Q: What does EAM (force field) give for Fe7Ni (space group Im-3m) (-0.8% biaxial strain in the (111) plane)?
A: The volume is 11.3 Å³/atom.

Q: What does revTPSS give for monoclinic GaSc2YN4 (space group No. 8)?
A: The computed smallest direct gap is 0.677 eV.

Task: estimate the PBEsol result for trigonal Hg3S2Se (space group No. 156) (at 3 GPa).
Answer: bulk modulus 71 GPa

Q: What does PBE+U give for hexagonal Al3CrEu (space group No. 194)?
A: The net magnetic moment is 0.00 μB/atom.

Q: What does PBE+U give for Cr2SeO5 (space group C2/m)?
A: The lattice constant a is 9.927 Å, the lattice constant b is 6.816 Å, the lattice constant c is 8.169 Å and the β of the conventional cell is 121.5 °.

Q: What does PBE give for hexagonal Co5Pd (space group No. 187) (+2.4% biaxial strain in the (11-20) plane) (remark: doubtful)?
A: The energy relative to the unstrained cell is 13.52 meV/atom.

Q: What does PBEsol give for hexagonal PdLi (space group No. 187)?
A: The elastic Debye temperature is 329.9 K.

Q: What does r2SCAN+rVV10 give for tetragonal WMoSe6 (space group No. 99) (remark: doubtful: it includes the strain energy of another functional's geometry)?
A: The formation energy is 0.17 eV/atom.

Task: estimate the rev-vdW-DF2 result for hexagonal ReWS2Te2 (space group No. 187).
Answer: density of states within about 0.2 eV of the Fermi level 0.323 states/eV per atom

Task: estimate the PBEsol result for rhombohedral SnCdMgGeO6 (space group No. 146) (+1% uniaxial strain along [1-100]).
Answer: mean transverse strain -0.304 %

Task: estimate the PBE result for SnGeO4 (space group I-4m2) (+1.2% uniaxial strain along [001]).
Answer: energy relative to the unstrained cell 0.706 meV/atom and uniaxial stress, positive in tension 1.619 GPa

Task: estimate the PET-OMAD-S (machine-learned potential) result for monoclinic RbBSe3 (space group No. 14) (+1.6% biaxial strain in the (100) plane).
Answer: energy relative to the unstrained cell 1.746 meV/atom and mean in-plane stress, positive in tension 0.634 GPa

Q: What does r²SCAN give for In2Co3Ni3C2 (space group P-4m2)?
A: The computed band gap is 0.00 eV.

Q: What does PBE give for hexagonal GaFe6MgGe5 (space group No. 187)?
A: The largest spin moment on one atom is 1.630 μB.

Task: estimate the PBEsol result for hexagonal diamond (C).
Answer: shear modulus (Hill average) 535.8 GPa, Young's modulus (Hill average) 1154 GPa, elastic constant C11 1224 GPa, elastic constant C12 109.0 GPa and elastic constant C13 19.38 GPa
In the lab, C (diamond, Fd-3m) shows a shear modulus of 535 GPa and a Young's modulus of 1000 GPa (type IIa).

Task: estimate the PBE result for wurtzite InP (space group P63mc).
Answer: shear modulus (Hill average) 31.35 GPa, Young's modulus (Hill average) 80.13 GPa, elastic constant C11 105.6 GPa, elastic constant C12 42.70 GPa and elastic constant C13 31.00 GPa
As measured, InP (F-43m) has a shear modulus of 34.3 GPa (isotropic average of measured elastic constants) and a Young's modulus of 89 GPa.

Q: What does MACE-MPA-0 (machine-learned potential) give for Zr2InS3 (space group P-3m1) (at 0.5 GPa)?
A: The volume is 21.0 Å³/atom.

Task: estimate the LDA result for monoclinic Sn2SiS4 (space group No. 14).
Answer: computed band gap 1.73 eV
Measurements on it find a band gap of 2.0 eV (monoclinic).

Q: What does PBEsol give for orthorhombic GeO2 (space group No. 62)?
A: The mean electron effective mass is 0.38 m_e.

Q: What does LDA give for trigonal Au3RbPI (space group No. 156) (remark: doubtful: it relaxed to a cell whose proportions differ from the given one's by over 8%)?
A: The volume is 27.8 Å³/atom.

Q: What does r²SCAN give for L12 PdFe3 (space group No. 221) (no spin) (remark: doubtful: it includes the strain energy of another functional's geometry)?
A: The energy relative to the ferromagnetic start is 1063 meV per Fe atom.

Q: What does HSE06 give for trigonal GaYN2 (space group No. 156)?
A: The computed band gap is 2.22 eV.

Task: estimate the LDA result for trigonal Pd3TeSe5 (space group No. 156).
Answer: volume 20.0 Å³/atom

Q: What does PBE give for trigonal TiHf2CN2 (space group No. 156)?
A: The formation energy is -1.51 eV/atom.

Task: estimate the PBE result for CdSnO3 (space group C2/m).
Answer: volume 14.1 Å³/atom

Q: What does GW (G₀W₀@LDA) give for cubic perovskite MgCsF3 (on the lattice of RbMgF3)?
A: The computed smallest direct gap is 10.98 eV.

Q: What does rev-vdW-DF2 give for trigonal GaIn3Se2S2 (space group No. 156) (+4.5% biaxial strain in the (0001) plane)?
A: The energy relative to the unstrained cell is 23.78 meV/atom and the mean in-plane stress, positive in tension is 2.969 GPa.

Task: estimate the PBEsol result for rhombohedral AlGa2BN4 (space group No. 160).
Answer: hole mass (harmonic mean over directions) 0.543 m_e

Task: estimate the PBE result for beta-brass (ZnCu).
Answer: density 8.253 g/cm³, mean distance to the nearest neighbour 2.564 Å, lattice constant a 2.960 Å and mean distance from the Cu site to its 8 nearest neighbours 2.564 Å
In experiments on it, the density is 8.32 g/cm³ (zhanghengite, calculated from X-ray cell) and a = 2.945 Å (CsCl type).

Task: estimate the PBE result for monoclinic In2GeSiO7 (space group No. 8) (-1.2% biaxial strain in the (010) plane).
Answer: computed band gap 2.32 eV

Task: estimate the LDA result for tetragonal Pb2SSe (space group No. 129) (+0.75% shear strain between [100] and [001]).
Answer: energy relative to the unstrained cell 0.064 meV/atom and shear stress 0.098 GPa

Q: What does PBEsol give for Al2AsSb (space group P-4m2) (remark: doubtful)?
A: The static dielectric constant is 13.2.